As measured, BaSbO2Cl (Cmcm) has a volume of 20.63 Å³/atom (diffraction). r2SCAN+rVV10 predicts that BaSbO2Cl (Cmcm) has a volume per atom of 20.6 Å³/atom.

In experiments on Nd4Au2O9 (Pbcn), the volume is 14.69 Å³/atom (diffraction). r2SCAN meta-GGA predicts that Nd4Au2O9 (Pbcn) (NM calculation) has a volume per atom of 14.7 Å³/atom.

r2SCAN meta-GGA predicts that CoRu2S4 (R3m) has a volume per atom of 16.3 Å³/atom.

HSE06+D3 gives Cs2SnTe4 (Pnma) a volume per atom of 39.0 Å³/atom.

HSE06+D3 predicts that berndtite (SnS2) (P-3m1) has a volume per atom of 21.8 Å³/atom.

When Y2Si2O7 (P-1) is measured, the volume is 11.89 Å³/atom (diffraction). r2SCAN meta-GGA gives α-Y2Si2O7 (P-1) a volume per atom of 11.9 Å³/atom.

r2SCAN meta-GGA predicts that Sr2CuGa3 (Fmmm) has a volume per atom of 24.7 Å³/atom.

r2SCAN meta-GGA predicts that LuMn6Sn6 (P6/mmm) has a volume per atom of 19.0 Å³/atom.